Calculated properties

DFT (LDA) run on MoCo2Pt in I4/mmm, #139 finished: net magnetic moment μ = 0.0 μB per atom
DFT-HSE06 run on Cu2HgTiS4 in I-42m, #121, +2.25% uniaxial strain along [100], other dimensions held finished: conduction-band effective mass = 0.65 mₑ
HISS run on LiSc4Ir2 in R-3m, #166 (remark: doubtful: it relaxed to a cell whose proportions differ from the given one's by over 8%) finished: calculated Eg = 0.0 eV
HSE06+D3 run on LiH3N3C3Se3Cl in R3m, #160, at 2 GPa finished: mean atomic volume = 16 A^3/atom
DFT-PBEsol run on ordered In0.5Ga0.5As in P3m1, #156, +0.8% biaxial strain in the (10-10) plane finished: mean atomic volume = 26 A^3/atom
PET-OMAD-S (machine-learned potential) run on TaAl6 in C2/m finished: incompressibility = 96 GPa
DFT-HSE06 run on Hf6CO2 in P-31m, #162 finished: elastic stiffness coefficient c33 = 318.8 GPa, elastic stiffness coefficient c44 = 58.37 GPa, νH = 0.311, polycrystalline longitudinal sound velocity = 4.626 km/s, transverse sound velocity vt of the polycrystalline aggregate = 2.423 km/s, Debye temperature ΘD from the average sound velocity = 322.8 K
MACE-MPA-0 (machine-learned potential) run on EuSrTi2O6 in I-42m, #121 finished: lowest zone-center optical phonon frequency (negative if imaginary) = -41.74 cm⁻¹
DFT-r2SCAN run on Pb5Ge6C in P3m1, #156, on the lattice of Sn5Ge6C finished: ⟨dNN⟩ = 2.456 Å, mean Pb-site bond distance (CN = 4) = 2.743 Å
vdW-DF3-opt2 run on SrN6 in P2_1/m, #11 finished: calculated Eg = 3.9 eV
PET-OMat-S (machine-learned potential) run on Ba3Mo2O9 in R-3m, #166 finished: mean atomic volume = 15 A^3/atom
v2-sregTM run on V2IrRh in Cmmm, +1.8% shear strain between [100] and [001] finished: calculated Eg = 0.0 eV
rSCAN run on ZrSnPtSe6 in P3m1, #156, +3% biaxial strain in the (0001) plane finished: calculated Eg = 0.2 eV
MACE-MPA-0 (machine-learned potential) run on CaCoF5 in C2/m, #12, -3% biaxial strain in the (001) plane finished: strain energy = 15.32 meV/atom, mean in-plane normal stress in the tension-positive convention = -5.607 GPa
DFT-PBEsol run on WPt2Co in Cmcm, on the lattice of WRh2Co finished: net magnetic moment μ = 0.1 μB per atom
DFT-r2SCAN run on KFeO6I in P312, #149, at 5 GPa finished: onset of the high-absorption region (α ≥ 10/μm) = 2.697 eV, reflectance at 589 nm = 16.80 %, refractive index at 589 nm = 2.389, extinction coefficient κ (λ = 589 nm) = 0.002, refractive index at 193 nm = 1.488, extinction coefficient κ (λ = 193 nm) = 0.873
DFT-r2SCAN run on MnNi7 in I4/mmm, #139 finished: net magnetic moment μ = 1.0 μB per atom
DFT-HSE06 run on InGaPAs in Pm, #6 finished: calculated Eg = 1.1 eV
SOGGA run on CrV2WN4 in P-6m2, #187 finished: formation enthalpy = -1.0 eV/atom
DFT-r2SCAN run on Li2Ta2SeTe3 in P3m1, #156, at 1 GPa finished: mean atomic volume = 21 A^3/atom
PBE0 run on C4Cl4S3 in P-1, -0.75% biaxial strain in the (001) plane finished: calculated Eg = 3.9 eV
HSEsol run on Heusler TiFe2Sn finished: mean atomic volume = 13 A^3/atom; vs experimental value: volume = 14.01 Å³/atom (diffraction)
DFT-r2SCAN run on ε-Fe2N-type W2C, -1% biaxial strain in the (11-20) plane finished: electronic density of states near the Fermi level (within about 0.2 eV) = 0.542 states/eV per atom, strain energy = 4.938 meV/atom, mean in-plane normal stress in the tension-positive convention = -6.304 GPa
DFT-PBEsol run on GaAl2B2Sb5 in R3m, R3m order with 10% unlike pairs finished: mean atomic volume = 24 A^3/atom
optB88-vdW run on B2 PdAl, -0.8% biaxial strain in the (001) plane (remark: doubtful: the k-mesh, or the interpolation on it, may be too coarse) finished: mean atomic volume = 15 A^3/atom
DFT-PBEsol run on LaMgHfAs3 in P2_1/m, #11 finished: theoretical density = 6.969 g/cm^3, ⟨dNN⟩ = 2.661 Å, lattice parameter a = 7.601 Å, lattice parameter b = 4.073 Å, cell parameter along the c axis = 9.135 Å, β (conventional cell) = 107.4 °
rSCAN run on NiCu in C2, #5 finished: net magnetic moment μ = 0.2 μB per atom
DFT-HSE06 run on ordered Ru2Si1.5Ge1.5 in C222, #21 finished: calculated minimum vertical band gap = 0.845 eV
optB88-vdW run on Y2SbO2 in I4/mmm, #139 finished: electronic density of states near the Fermi level (within about 0.2 eV) = 0.136 states/eV per atom
DFT-HSE06 run on BaPbSeTe in R3m, #160 finished: theoretical density = 6.379 g/cm^3, ⟨dNN⟩ = 3.231 Å, lattice parameter a = 4.663 Å, cell parameter along the c axis = 22.86 Å, mean Pb-site bond distance (CN = 6) = 3.233 Å
AM05 run on Ti3Ru4 in I4/mmm, #139, on the lattice of Ti3Cu4 finished: electronic density of states near the Fermi level (within about 0.2 eV) = 0.925 states/eV per atom
SevenNet-0 (machine-learned potential) run on Mg2LuSbO6 in R3, #146 finished: mean atomic volume = 12 A^3/atom